Calculated properties

MACE-MPA-0 (machine-learned potential) run on (010) Zr4CN3 surface [C2/m], 6.4 Å film finished: γ_surf = 2.44 J m⁻²
DFT (PBE) run on (101) NaInTe2 surface [I4/mcm], 5.4 Å film (remark: doubtful: it includes the strain energy of another functional's geometry) finished: γ_surf = 0.13 J m⁻²
DFT (PBE) run on rock-salt ZrN [Fm-3m] finished: atomic volume = 12.0 Å3/atom [lab value: volume = 11.99 Å³/atom (diffraction)]
DFT (PBEsol) run on rock-salt LiBr [Fm-3m] finished: computed band gap Eg = 4.96 eV [lab value: band gap = 7.6 eV]